Computed values

crystal, symmetry, method, cell volume per atom [Å3/atom], experiment
tetragonal NaLiBa2H6, P4/mmm, r²SCAN, 14, -
orthorhombic Ca2MnO4, Cmce, r2SCAN+U, 12, -
rhombohedral BaLaNiRuO6, R3, r2SCAN+U, 13, -
wadsleyite (Mg2SiO4), Imma, r²SCAN, 10, volume 9.61 Å³/atom (diffraction)
cubic ZnIr2Te4, Fd-3m, r²SCAN, 25, -
tetragonal SrRu2Ge2, I4/mmm, r²SCAN, 19, -
RbAs, P21/c, r2SCAN+rVV10, 33, RbAs (P212121): volume 34.27 Å³/atom (diffraction)
monoclinic Cs2AuTaS4, C2, r2SCAN+rVV10, 31, -
hexagonal SrBi2O6, P63/mcm, r²SCAN, 16, SrBi2O6 (P-31m): volume 15.77 Å³/atom (diffraction)
rhombohedral SnI3, R3, r2SCAN+rVV10, 41, -
tetragonal HoPd4Au2Tl, I4/mmm, vdW-DF3-opt2, 17, -
tetragonal CsSr2Br5, I4/mcm, HSEsol, 34, -